Calculated properties

Compound & Space group & Functional & Result & experiment \\
\hline
monoclinic Ga$_{2}$Se$_{5}$ & C2/m & r2SCAN+rVV10 & ΔH$_{f}$ -0.46 eV atom⁻¹ & - \\
tetragonal CoLaN & P4$_{2}$/mmc & r2SCAN & magnetic moment 0.00 μB per atom & - \\
trigonal AgThLiAs$_{2}$ & P3m1 & HSEsol & calculated band gap E$_{g}$ 1.19 eV & - \\
Mn2Au & I4/mmm & r2SCAN & calculated band gap E$_{g}$ 0.00 eV & band gap 0 eV (tetragonal I4/mmm, metallic, no gap) \\